Simulation summary

CuBiF$_4$ [Cmmm, No. 65], under 12 GPa by DFT (LDA) => calculated band gap 0.0 eV
CdMnTe$_2$ [Cm, No. 8], -1.5% (001) biaxial strain by DFT (PBE) => calculated band gap 1.1 eV [experimental value: unstrained CdMnTe2 (alloy, F-43m): band gap = 2.2 eV (293 K, optical absorption edge)]
TaGeSi [I4mm], -2% uniaxial strain along [110] by DFT (PBE) => average transverse strain 0.247 %
HMnO$_2$ [P2$_1$/c, No. 14], under uniaxial strain of +1.5% in the [100] direction by DFT (LDA) => near-Fermi-level density of states (DOS, window half-width ≈ 0.4 eV) 0.426 states/eV per atom, spin polarization around the Fermi energy -91.15 %, maximum local spin moment 1.872 μ_B, strain energy E$_s$ 1.635 meV/atom, uniaxial stress σ (positive in tension) 5.176 GPa
Ba2TiSnO6 [P4/mmm] by DFT (PBEsol) => ρ$_{calc}$ 6.659 g/cc, avg. NN distance r$_{NN}$ 2.166 Å, cell parameter a 4.068 Å, c 8.098 Å, mean Ti-site bond distance (CN = 6) 2.005 Å
ordered Ta$_{0.5}$Nb$_{0.5}$As$_{0.5}$P$_{0.5}$ [Cm, No. 8], -1.5% (010) biaxial strain by DFT (PBE) => V/N 17 Å³ per atom
CsPbIClBr [Pmmm, No. 47], [010], [100] shear strain component = +1.5% by DFT (PBE) => directionally averaged hole effective mass (harmonic mean) 0.185 m_0, strain energy E$_s$ 0.197 meV/atom, shearing stress 0.092 GPa
Pb$_2$ZrSnSe$_6$ [Cm, No. 8] by DFT (PBEsol) => conduction-band effective mass 0.51 m_0
rhombohedral aluminum carbide, +3% (0001) biaxial strain by WC (remark: doubtful) => conduction-band effective mass 0.32 m_0
CoAgCu2 [P4/mmm], at 5 GPa by DFT (PBE) => near-Fermi-level density of states (DOS, window half-width ≈ 0.2 eV) 0.796 states/eV per atom, spin polarization around the Fermi energy -67.06 %, maximum local spin moment 1.600 μ_B
Sn2Ge5Si [P3m1] by RPBE => near-Fermi-level density of states (DOS, window half-width ≈ 0.2 eV) 0.093 states/eV per atom
Ni$_3$Fe [Fm$\bar{3}$m, No. 225] by PET-OMat-S (machine-learned potential) => heat of formation 0.0 eV/atom
LiPtIn2 [Fm-3m] by DFT (PBEsol) => V/N 17 Å³ per atom
Na$_2$LiClBr$_2$ [P3m1, No. 156], -3% (0001) biaxial strain by DFT (PBE) => V/N 23 Å³ per atom
CsCl-type indium bismuthide by DFT (PBE) (remark: doubtful: it includes the strain energy of another functional's geometry) => energy difference ΔE with respect to the P4/nmm phase 66.77 meV/atom
CdNiMn2Sb2 [R3m], -1% biaxial strain parallel to (10-10) by MACE-MPA-0 (machine-learned potential) => V/N 21 Å³ per atom